{"compound": "rhombohedral Tl3PrS3", "space_group": "R-3", "method": "HSE", "heat of formation [eV atom⁻¹]": -1.1}
{"compound": "cubic PtSi", "space_group": "P213", "lab value": "PtSi (Pnma): formation enthalpy -120 kJ/mol, or -0.62 eV/atom (298.15 K)", "method": "r²SCAN", "heat of formation [eV atom⁻¹]": -0.5}
{"compound": "YSbO4", "space_group": "P21/c", "method": "r²SCAN", "heat of formation [eV atom⁻¹]": -2.6}
{"compound": "orthorhombic Mn3Co3Ga2", "space_group": "Pmmm", "method": "r²SCAN", "heat of formation [eV atom⁻¹]": -0.2}
{"compound": "orthorhombic Ba2YGaTe5", "space_group": "Cmc21", "method": "r²SCAN", "heat of formation [eV atom⁻¹]": -1.6}
{"compound": "hexagonal CaLaPt2P2", "space_group": "P-6m2", "method": "r²SCAN", "heat of formation [eV atom⁻¹]": -1.4}
{"compound": "monoclinic La4MgMo2O12", "space_group": "C2/m", "method": "r²SCAN", "heat of formation [eV atom⁻¹]": -3.1}
{"compound": "trigonal YHf2N3", "space_group": "P-3m1", "method": "r²SCAN", "heat of formation [eV atom⁻¹]": -1.9}